First-principles data

Pb2TiSnO6 [Pmm2], at 4 GPa | PBEsol | theoretical Eg^dir 2.366 eV
Si3Ge5 [P-43m], -1% biaxial strain in the (001) plane | PBE | theoretical Eg^dir 0.504 eV
Na2H3CO4F [P21/m] | mBJ | theoretical Eg^dir 8.546 eV
ordered Ga0.5Al0.5N [R-3m], at 12 GPa | HSE06@PBE | theoretical Eg^dir 4.612 eV
ordered Sn0.5Si0.5O2 [P21] | HSE06@PBE | theoretical Eg^dir 4.381 eV
Zn2HfGeO6 [R3] | mBJ | theoretical Eg^dir 5.017 eV
AlBN2 [P-3m1] | r²SCAN | theoretical Eg^dir 2.715 eV
Al2GeSiO7 [Cm] | LDA | theoretical Eg^dir 3.376 eV
ordered Hf0.25Zr0.75O2 [I4/mmm] | HSE06 | theoretical Eg^dir 5.030 eV
MoSTe [R3m], -3% biaxial strain in the (0001) plane | PBE+rVV10L | theoretical Eg^dir 1.112 eV
AlI3, sheet | PBEsol | theoretical Eg^dir 2.467 eV
AlN [P63/mmc] | GW (G0W0@PBE) | theoretical Eg^dir 6.487 eV [measured: AlN (F-43m): smallest direct gap = 5.93 eV (film, spectroscopic ellipsometry)]
CaZn5O6 [Cm] | PBE0@PBE | theoretical Eg^dir 3.543 eV
cubic double perovskite Ba2MgWO6 | HSE06@PBE | theoretical Eg^dir 4.745 eV
ordered AgCl0.5I0.5 [P4mm] | PBEsol0 | theoretical Eg^dir 2.794 eV
ordered Ge0.25Si0.75O2 [Pmmm], at 15 GPa | GW (G0W0@PBEsol) | theoretical Eg^dir 7.511 eV
4H-ZnS [P63mc] | LAK | theoretical Eg^dir 3.072 eV [measured: band gap = 3.85 eV (4H)]
CdSc2O4 [I-4], at 4 GPa | r²SCAN | theoretical Eg^dir 3.831 eV
SiO2 [Pna21] | HSE06 | theoretical Eg^dir 7.513 eV [measured: SiO2 (P42/mnm): optical gap = 8.75 eV (single crystal, 290 K, optical absorption threshold)]
TlScS2 [P63/mmc], +1% biaxial strain in the (0001) plane | GW (G0W0@PBEsol) | theoretical Eg^dir 2.930 eV
TiSn2SiO8 [P3m1] | HSEsol | theoretical Eg^dir 4.817 eV
ordered Ba0.5Sr0.5TiO3 [Fm-3m] | r²SCAN | theoretical Eg^dir 2.194 eV [measured: Ba0.5Sr0.5TiO3 (alloy, Pm-3m): smallest direct gap = 3.96 eV (film, optical transmittance)]
ordered Mg0.25Cd0.5Zn0.25Te [Cm], +3% shear strain between [100] and [010] | HSE06@PBE | theoretical Eg^dir 1.811 eV
Ru2GeSi [P21], -0.75% uniaxial strain along [010] | PBE (remark: doubtful: the gap is so narrow that the bands may be crossed or inverted) | theoretical Eg^dir 0.275 eV [measured: unstrained RuSi0.5Ge0.5 (alloy, P213): band gap = 0.2 eV (electrical transport)]